Simulation summary

[PET-MAD-S 1.6 (machine-learned potential)] In3GaN4 (Pmmm), at 3 GPa: V/N = 14.6 Å3/atom
[DFT (PBEsol)] cubic potassium chlorostannate (Fm-3m): V/N = 27.1 Å3/atom; vs observed: volume = 27.45 Å³/atom (diffraction)
[DFT (PBE)] Ta3Co5C2 (P4/mbm): V/N = 11.5 Å3/atom
[PBE+U] K3NaMnO4 (C2/c): V/N = 20.0 Å3/atom
[PBE+U] Cu2InGaO4 (P-3m1): V/N = 12.8 Å3/atom
[DFT (PBEsol)] CoPdGe2 (P21), -2% biaxial strain in the (001) plane: V/N = 13.8 Å3/atom
[DFT (r2SCAN)] Nb2CN (Pm), -3% biaxial strain in the (100) plane: V/N = 10.7 Å3/atom
[PET-OMat-S (machine-learned potential)] SrIn2TiO6 (R32): V/N = 13.9 Å3/atom
[DFT (r2SCAN)] aluminum orthotantalate (I-4m2): V/N = 11.4 Å3/atom; vs observed: AlTaO4 (C2/m): volume = 11.73 Å³/atom (diffraction)
[DFT (PBE)] MgCo2Sn2S2 (C2/m), -3% biaxial strain in the (001) plane: V/N = 17.1 Å3/atom
[DFT (PBEsol)] ZrTiPd2Si4 (Pm), +1% biaxial strain in the (100) plane: V/N = 15.6 Å3/atom
[PET-MAD-S 1.6 (machine-learned potential)] MoGeSi (Cmcm), -1% biaxial strain in the (010) plane: V/N = 13.9 Å3/atom